r²SCAN's harmonic phonons predicts that zinc-blende boron monoarsenide has a zero-point shift of the gap at a fixed lattice, with r2SCAN's phonons of -98 meV and a shift of the gap at 300 K at a fixed lattice, with r2SCAN's phonons of -124 meV.
PBE0 predicts that ScGaO$_{3}$ (C2/m, No. 12) has a theoretical band gap of 6.06 eV.
r²SCAN+rVV10 predicts that Rb$_{3}$BS$_{3}$ (P2$_{1}$/c, No. 14) has a volume of 29.0 Å³ per atom. In the lab, it shows a volume of 29.69 Å³/atom (diffraction).
r2SCAN predicts that Ni$_{5}$O$_{4}$(AsO$_{4}$)$_{2}$ (C2/m, No. 12) has a bulk modulus of 119 GPa.
the RPA on formation and cohesion (on r²SCAN's orbitals) gives Ba3N2 (R-3c) a formation energy by the RPA of -0.436 eV per atom and a cohesive energy by the RPA of 3.42 eV per atom. In experiments on Ba3N2 (phase not stated), the formation enthalpy is -0.754 eV/atom (298 K).
r2SCAN gives the (0 0 1) facet of BaZr$_{2}$F$_{10}$ (C2/c, No. 15) (remark: perhaps lowered by a distortion) a surface energy of 0.35 J/m².
derived from the RPA on formation and cohesion (on r²SCAN's orbitals) gives Fe$_{7}$Ir (Im$\bar{3}$m, No. 229) a heat of formation per weight by the RPA of 0.187 kJ/g.
r2SCAN gives the (0 0 1) facet of Zn$_{4}$TeSe$_{3}$ (I$\bar{4}$2m, No. 121) a surface energy of 0.54 J/m².
r2SCAN predicts that Tc3Pt (P63/mmc) has a density of 14.14 g/cm³, an energy above competing phases of -200 meV/atom, a cohesive energy of 6.41 eV/atom and a states at Fermi level of 0.35 per eV per atom.
r2SCAN predicts that the (01$\bar{1}$2) facet of Li$_{2}$FeTi$_{3}$O$_{8}$ (R3m, No. 160) has a surface energy of 0.84 J/m².
r2SCAN gives Hf2InC MAX phase (P63/mmc) a net moment of 0.00 μB per atom.
PBEsol+DMFT at 600 K with a fixed double counting, paramagnetic predicts that ScFe$_{2}$Si$_{2}$ (I4/mmm, No. 139) has a paramagnet's gap by DMFT of 0.0 eV, a mass enhancement by DMFT of 2.66, an electronic heat capacity coefficient γ by DMFT, per formula unit of 61.1 mJ/(mol K²), a largest instantaneous local moment along one axis by DMFT of 2.07 μB and a paramagnet's largest lasting local moment along one axis by DMFT of 1.31 μB.
r2SCAN gives Na$_{2}$BeSe$_{2}$ (Ibam, No. 72) a density of 3.36 g/cm³, an energy above competing phases of -21 meV/atom and a cohesive energy of 3.36 eV/atom.
r2SCAN predicts that the (211) surface of Ni7As (Fm-3m) has a surface energy of 2.04 J/m².
r2SCAN gives the (0 2 1) facet of Ti$_{2}$Ge$_{3}$ (Cmce, No. 64) a work function of 4.09 eV.
r2SCAN predicts that FeIr$_{10}$B$_{3}$ (Fm$\bar{3}$m, No. 225) has a density of 18.43 g/cm³, an energy above competing phases of 148 meV/atom, a cohesive energy of 6.77 eV/atom and a states at Fermi level of 0.70 per eV per atom.
r2SCAN predicts that silver orthothioarsenite (R3c, No. 161) has a density of 5.41 g/cm³, an energy above competing phases of -6 meV/atom and a cohesive energy of 3.07 eV/atom. Experimentally, it has a density of 5.6 g/cm³.
DD-RSH-CAM with spin-orbit coupling gives BeZnSn$_{2}$As$_{4}$ (I$\bar{4}$, No. 82) a theoretical excess of the least direct gap over the band gap by DD-RSH-CAM of 0.00 eV.
r2SCAN predicts that Sc$_{3}$CuGa$_{2}$ (P$\bar{3}$m1, No. 164) has a shear modulus of 44 GPa and a Young's modulus of 113 GPa.
r²SCAN+DMFT at 600 K with a fixed double counting gives ThCr2Si2-type ScCo$_{2}$Si$_{2}$ a magnetic ions' share of the states at the poorer edge of the gap by DMFT, taken as 0 if there is no gap or a wide band sets it of 0.00 %.
r2SCAN gives the (1 0 $\bar{2}$) facet of CaCrF$_{5}$ (C2/c, No. 15) a surface energy of 0.64 J/m².
r²SCAN+U+rVV10 predicts that YMoO$_{3}$ (Pnma, No. 62) has a theoretical band gap of 3.10 eV.
r²SCAN+rVV10 gives TaSe (R$\bar{3}$m, No. 166) a bulk modulus of 60 GPa.
r2SCAN gives CeNi$_{2}$Sn$_{2}$ (P4/nmm, No. 129) an energy of formation of -0.54 eV per atom.